First-principles data

According to SevenNet-l3i5 (machine-learned potential), Co2 Mn1 Mo1 P2 (#31) has a bulk elastic modulus of 194 GPa. At the PET-OMat-S+D3(BJ) (machine-learned potential) level, the (001) beta-silver telluride surface (#14) (11.4 Å film) shows a specific surface energy of 0.74 J m⁻². According to PBEsol, an aluminum dopant on a silicon site (Al_{Si}) (site 3 of 5) in C6 Si5 Sn1 (#8) (1 in 10) has a lattice constant a of 16.62 angstrom, a b of 3.148 angstrom, a cell length c of 5.205 angstrom, an average distance from the dopant site to its 4 nearest neighbors of 1.996 angstrom and a volumetric strain based on volume per atom of 1.160 %. At the PBE level, fcc cobalt (remark: doubtful) shows a near-Fermi-level density of states (DOS, window half-width ≈ 0.2 eV) of 2.262 states/eV per atom and a mean Fermi velocity ⟨vF⟩ of 3.023 10⁵ m/s. At the PBE level, Cu3Au-type Pt₃Ni (remark: not the ground state) shows a magnetization M of 0.35 μ_B/atom. At the PET-MAD-S 1.6 (machine-learned potential) level, a neutral titanium-site vacancy (V_{Ti}) in Hf1 N2 Ti1 (#123) (32-atom cell, from the pure elements) shows a ΔEf of 2.21 eV. At the PBEsol level, Sb1 Te2 (#164) shows a near-Fermi-level density of states (DOS, window half-width ≈ 0.4 eV) of 0.577 states/eV per atom. According to PBE+D3(BJ), an atomically thin sheet of Hf1 Nb1 S4 (#10) (1 layer) has a work function of 5.37 eV. Experimentally, MnTiO3 (R3c) has an ordered moment of 3.9 μB (for Mn, 2 K, neutron diffraction). At the rev-vdW-DF2 level, MnTiO3 (R3c) shows a largest atomic spin magnetic moment of 4.133 Bohr magnetons. At the r²SCAN level, the (100) facet of cassiterite (tin dioxide) (7.2 Å film) (remark: doubtful: it includes the strain energy of another functional's geometry) shows a specific surface energy of 1.47 J m⁻². At the PET-MAD-S 1.6 (machine-learned potential) level, O6 Si2 Ti1 (#15) shows a volume per atom of 11.7 Å3/atom. Measurements on CsMnF3 (Pm-3m) find a = 4.331 Å (cubic perovskite (CsMnF3 II), high-pressure phase quenched to ambient conditions). According to r²SCAN, cubic cesium manganese fluoride (#221) has a lattice constant a of 4.319 angstrom. According to LDA, a neutral P vacancy in Rh2P (Fm-3m) (24-atom cell) has a near-Fermi-level density of states (DOS, window half-width ≈ 0.4 eV) of 0.629 states/eV per atom. At the PBE level, Ge1 O4 Ti1 (#109) shows a highest zone-center phonon frequency of the computed cell of 780.8 1/cm. At the PBEsol level, Al1 Ga3 Sb4 (#215) shows a bulk elastic modulus of 53 GPa. In experiments on PbBr2 (Pnma), the density is 6.67 g/cm³. According to rev-vdW-DF2, lead bromide (PbBr₂) (#166) has a lattice constant a of 4.434 angstrom, a cell length c of 18.94 angstrom, a crystallographic density Dx of 5.668 g/cm³, an average nearest-neighbor distance of 3.063 angstrom and a mean layer spacing of 6.315 angstrom. According to PET-MAD-S 1.6+D3(BJ) (machine-learned potential), the (001) surface of TiPtSi (Pnma) (11.0 Å film) has a specific surface energy of 2.84 J m⁻². According to HSE06@PBE, a sheet of 3R-MoS2 (R3m) (4 layers) has a calculated bandgap energy of 1.39 eV. At the revPBE level, the (110) cadmium germanium phosphide chalcopyrite surface (10.1 Å film) (remark: doubtful: it includes the strain energy of another functional's geometry) shows a specific surface energy of 0.53 J m⁻². According to LDA, MnZnBr4 (P2/m) has a largest atomic spin magnetic moment of 4.255 Bohr magnetons. According to PBEsol, BSb (F-43m) has a bulk elastic modulus of 106 GPa. When Sb2Te3 (R-3m) is measured, a = 4.24 Å (hexagonal). At the PBE+D3(BJ) level, rhombohedral antimony telluride shows a lattice constant a of 4.279 angstrom and a cell length c of 30.08 angstrom. At the MACE-MPA-0 (machine-learned potential) level, Co3 Fe1 Ni6 Ru2 (#8) shows a shear modulus (VRH average) of 98.51 GPa, an isotropic Young's modulus in the Voigt–Reuss–Hill (VRH) scheme of 254.3 GPa, a highest zone-center phonon frequency of the computed cell of 236.9 1/cm, a formation energy referenced to the R3m phases of FeCoNi₂ and RuCoNi₂ of -6.793 meV per atom, a Poisson's ratio (Hill) of 0.290 and a polycrystalline P-wave velocity of 5.966 km/s. According to LDA, I2 N2 Ti1 Zr1 (#25) has a calculated direct gap Eg,dir of 0.318 eV. At the r²SCAN level, the (100) Al4 Cu3 surface (#12) (4.3 Å film) shows a work function of 4.42 eV. According to SevenNet-l3i5 (machine-learned potential), a neutral lanthanum-site vacancy (V_{La}) in La1 Ru2 Si2 (#139) (25-atom cell, from the pure elements) has a ΔEf of 4.12 eV. According to MACE-MPA-0 (machine-learned potential), lanthanum scandate (LaScO₃) (#11) has a bulk elastic modulus of 96 GPa. According to PBEsol, the (112̄0) Ge1 Si1 Sn2 surface (#156) (6.3 Å film, hydrogen-capped) has a calculated bandgap energy of 1.60 eV. Experiment gives SnS2 (P-3m1) an ionisation energy of 6.44 eV (single crystal, 300 K, slight surface contamination, possible band bending, XPS). At the rVV10 level, an atomically thin sheet of berndtite (tin disulfide) (#164) (1 layer) shows an ionisation energy of 6.93 eV. At the PBE+D3(BJ) level, an atomically thin sheet of Br6 Cd1 Ge1 (#146) (1 layer) shows a calculated bandgap energy of 1.49 eV. According to PBE, an atomically thin sheet of Hf3 S4 Se4 Zr1 (#6) (2 layers) has an electron affinity of 5.24 eV. In experiments on LiTaO3 (R3c), the density is 7450 kg/m³ (single crystal, trigonal 3m) and a = 5.154, c = 13.776 Å (ferroelectric rhombohedral R3c, 300 K, hexagonal setting, neutron powder diffraction). At the PBE level, LiNbO3-type lithium tantalate shows a crystallographic density Dx of 7.232 g/cm³, an average nearest-neighbor distance of 1.952 angstrom, a lattice constant a of 5.192 angstrom, a cell length c of 13.92 angstrom and a mean Ta–neighbor distance (3 nearest neighbors) of 1.923 angstrom.